DFT results

Calculations on Ta1 Ti1 W2 (Fm3̄m) with DFT-PBEsol yield a room-temperature resistivity of 10.8 μΩ·cm.

Calculations on B1 Co1 (Pnma) (+1.6% biaxial strain in the (001) plane, other dimensions held) with MACE-MPA-0 (machine-learned potential) yield a lowest ω_opt(Γ) (< 0 if imaginary) of 156.7 1/cm.

With DFT (LDA), we obtain for In3Au4Zn (P4/mmm) a DOS near EF (about ±0.2 eV) of 0.406 states/eV per atom.

With DFT-PBEsol, we obtain for Al1 As4 Ga5 Sb2 (Pmm2) (on the lattice of Ga5AlP4Sb2) (remark: without LO-TO splitting) a maximum zone-center phonon frequency (no LO-TO splitting) of 380 1/cm.

With DFT-PBEsol, we obtain for Ni3 Sn1 (P6₃/mmc) (-0.8% biaxial strain in the (0001) plane) a lowest ω_opt(Γ) (< 0 if imaginary) of 107.2 1/cm.

Calculations on Y4Zr (I4/m) with DFT-HSE06 yield a volume per atom of 30.9 Å^3/atom.

Calculations on Ir1 O4 Pd1 (Cmmm) (+1.5% biaxial strain in the (001) plane) with SevenNet-0 (machine-learned potential) (remark: without LO-TO splitting) yield a maximum zone-center phonon frequency (no LO-TO splitting) of 626 1/cm.

Calculations on Ag1 P2 Pt5 Y2 (I4mm) with DFT-r2SCAN yield a mass density of 12.50 g/cm³, an average nearest-neighbour interatomic distance of 2.461 Å, a lattice constant a of 5.651 Å, a c lattice constant of 11.01 Å, a mean shortest distance from Pt to any other atom of 2.340 Å and a mean shortest distance from Ag to any other atom of 2.356 Å.

Calculations on C5 Pb1 Si4 (I4̄m2) with optB88-vdW (remark: doubtful: it includes the strain energy of another functional's geometry) yield a formation energy of 0.17 eV atom⁻¹.

Calculations on ordered Zr₀.₇₅Hf₀.₂₅N (Pmm2) with DFT-PBEsol yield a DOS near EF (about ±0.2 eV) of 0.260 states/eV per atom, a Voigt–Reuss–Hill shear modulus of 161.2 GPa, a VRH-averaged elastic modulus E of 402.9 GPa, a Poisson's ratio from the Hill-averaged bulk and shear moduli of 0.250, a polycrystalline longitudinal sound velocity of 7.318 km s⁻¹ and a transverse elastic wave velocity in the polycrystal of 4.227 km s⁻¹.

With DFT-r2SCAN, we obtain for moganite (SiO₂) (+3% biaxial strain in the (100) plane) (remark: without LO-TO splitting) a maximum zone-center phonon frequency (no LO-TO splitting) of 1207 1/cm. As measured, unstrained SiO2 (P42/mnm) has a highest zone-centre phonon of 966.2 cm⁻¹ (Raman).

With MACE-MPA-0 (machine-learned potential), we obtain for Ba4 Bi3 P1 Zn2 (Cm) a formation energy of -0.76 eV atom⁻¹.